DFT results

Sr3Fe2O5Br2 in I4/mmm | r2SCAN+U+rVV10 | theoretical VBM–CBM gap: 2.65 eV
LiFeGeO4 in R3 | hybrid DFT (HSE06) | theoretical VBM–CBM gap: 4.60 eV
AlSI in P21/m | hybrid DFT (HSE06) | theoretical VBM–CBM gap: 2.45 eV
Mn2AlCr3Se8 in R-3m | hybrid DFT (HSE06) | theoretical VBM–CBM gap: 1.15 eV
Cs2O in Fm-3m | hybrid DFT (HSE06) | theoretical VBM–CBM gap: 2.82 eV [lab value: Cs2O (R-3m): band gap 2.0 eV (approximate)]
Mg2ZnWO6 in R3 | hybrid DFT (HSE06) | theoretical VBM–CBM gap: 4.65 eV
Be2Sn2As3P in C2 | hybrid DFT (HSE06) | theoretical VBM–CBM gap: 1.36 eV
Mg2Sn2As3P in C2 | hybrid DFT (HSE06) | theoretical VBM–CBM gap: 1.49 eV
Ba3Sr3Bi2N2 in P63/mmc | hybrid DFT (HSE06) | theoretical VBM–CBM gap: 1.31 eV
wolframite-type GaTaO4 | hybrid DFT (HSE06) | theoretical VBM–CBM gap: 5.17 eV [lab value: band gap 4.61 eV (powder, diffuse reflectance)]
orthorhombic perovskite LaGaO3 | hybrid DFT (HSE06) | theoretical VBM–CBM gap: 5.42 eV [lab value: band gap 4.4 eV (orthorhombic perovskite)]
ordered inverse spinel Zn2TiO4 | hybrid DFT (HSE06) | theoretical VBM–CBM gap: 4.16 eV [lab value: Zn2TiO4 (cubic inverse spinel, Fd-3m): optical gap 3.56 eV (direct Tauc plot, phase assigned within multiphase powder, diffuse reflectance Tauc plot)]